First-principles data

Within LAK, Sr2ScNbO6 in I4/m (+1.5% uniaxial strain along [100]) is found to have a computed min. direct gap of 3.542 eV.

YScGaN3 in P3m1 (+2% uniaxial strain along [11-20]) was studied in HSE06 hybrid DFT, where its computed min. direct gap equals 2.903 eV.

Within PBE0@PBE, MgGeN2 in R3m (-0.8% biaxial strain in the (0001) plane) is found to have a computed min. direct gap of 2.245 eV. As measured, MgGeN2 (Pna21) has a band gap of 4.28 eV (film, optical transmittance).

Zn2STe in R3m was studied in TPSS, where its computed min. direct gap equals 0.489 eV.

Within HSE06 hybrid DFT, a sheet of ScSbSeTe2 (+1% uniaxial strain along a shortest lattice vector, other dimensions held) is found to have a computed min. direct gap of 1.318 eV.

Within PBE+D3(BJ), Mo3WS8 in P-6m2 is found to have a computed min. direct gap of 1.577 eV.

MgCdZn2S4 in Amm2 (+1.2% biaxial strain in the (010) plane) was studied in DFT (PBEsol), where its computed min. direct gap equals 1.766 eV.

monoclinic GaAlO3 (+0.8% uniaxial strain along [100]) was studied in DFT (PBEsol), where its computed min. direct gap equals 3.484 eV. Measurements on GaAlO3 (alloy, R-3c) find a band gap of 6.45 eV (film, XPS energy-loss onset).

Within r2SCAN meta-GGA, Cu2PbGeSe4 in I-4 (remark: doubtful: the gap is so narrow that the bands may be crossed or inverted) is found to have a computed min. direct gap of 0.608 eV.

Within HSE06 hybrid DFT, Hf3Si3N8 in Pm is found to have a computed min. direct gap of 3.288 eV.

RbPb2I5 in I4/mcm (+2.25% biaxial strain in the (110) plane) was studied in HSE06 hybrid DFT, where its computed min. direct gap equals 2.713 eV.

Within HSE06@PBE, LiC in Immm (+4.5% biaxial strain in the (001) plane) is found to have a computed min. direct gap of 4.886 eV.

Within r2SCAN meta-GGA, HfZrO4 in I41/a (+1.5% uniaxial strain along [001]) is found to have a computed min. direct gap of 4.959 eV.

3R-MoSSe was studied in HSE06@PBE, where its computed min. direct gap equals 2.199 eV.

SnCdO2 in P4mm was studied in PBE+D3(BJ), where its computed min. direct gap equals 1.093 eV.

Within WC, HfZrTi2O8 in Cm is found to have a computed min. direct gap of 2.985 eV.

cubic AgTaO3 was studied in HSE06@PBE, where its computed min. direct gap equals 4.190 eV.

Within HSE06 hybrid DFT, GeTiO4 in F-43m is found to have a computed min. direct gap of 6.011 eV.

An atomically thin sheet of HfSSe was studied in DFT (PBEsol), where its computed min. direct gap equals 1.554 eV.

cubic ZrO2 in Fm-3m was studied in GW (G0W0 from PBE), where its computed min. direct gap equals 5.215 eV. Measurements on ZrO2 (monoclinic, P21/c) find a smallest direct gap of 5.3 eV (electron energy loss spectroscopy).

Within DFT (PBE), PbSnO3 in Pm-3m (on the lattice of BaSnO3) (remark: doubtful) is found to have a computed min. direct gap of 1.414 eV. In experiments on unstrained PbSnO3 (Fd-3m), the band gap is 2.8 eV (powder, UV-vis diffuse reflectance).

ScPb2NbO6 in Pmm2 was studied in r2SCAN meta-GGA, where its computed min. direct gap equals 2.753 eV. Experimentally, ScPb2NbO6 (alloy, Pm-3m) has a band gap of 3.2 eV (optical absorption edge).

Cd4Te3Se in P-43m (+1% biaxial strain in the (111) plane) was studied in HSE06 hybrid DFT, where its computed min. direct gap equals 0.961 eV.

Li7BiO6 in R3 was studied in PBE0@PBE, where its computed min. direct gap equals 4.556 eV.

Within HSE06 hybrid DFT, Mn2AsCl in P-6m2 is found to have a computed min. direct gap of 1.723 eV and a largest local spin magnetic moment μ_spin of 4.276 μB.

Within HSE06@PBE, InGa6AlN8 in P-42m (+2.4% biaxial strain in the (001) plane) is found to have a computed min. direct gap of 2.335 eV.

Within HSE06+D4, In2GaPAs2 in Cm (-2% biaxial strain in the (001) plane) is found to have a computed min. direct gap of 1.056 eV.

WMoO6 in P21/c was studied in PBE0@PBE, where its computed min. direct gap equals 2.360 eV.

Ag2TaNbO6 in R3 (+2% biaxial strain in the (0001) plane) was studied in HSE06@PBE, where its computed min. direct gap equals 3.780 eV.

Al2PSb in P3m1 (-1.5% uniaxial strain along [11-20]) was studied in DFT (PBEsol), where its computed min. direct gap equals 0.207 eV.

ScBi2InO6 in R-3 was studied in HSE06 hybrid DFT, where its computed min. direct gap equals 4.038 eV.

Within DFT (PBE), WMo3O12 in Pm (+1.5% biaxial strain in the (001) plane) is found to have a computed min. direct gap of 2.403 eV.